Computed values

r2SCAN gives La2(HPO3)3·H2O (space group C2/c) an average volume per atom of 12.2 Å³/atom.
r²SCAN+rVV10 gives RbLiTlI3 (space group P21/m) an average volume per atom of 40.6 Å³/atom.
r2SCAN predicts that Fr2KPbF6 (space group Fm-3m) has an average volume per atom of 22.1 Å³/atom.
Experimentally, MgAl2S4 (Pnma) has a volume of 19.10 Å³/atom (diffraction). r2SCAN predicts that spinel MgAl2S4 has an average volume per atom of 18.9 Å³/atom.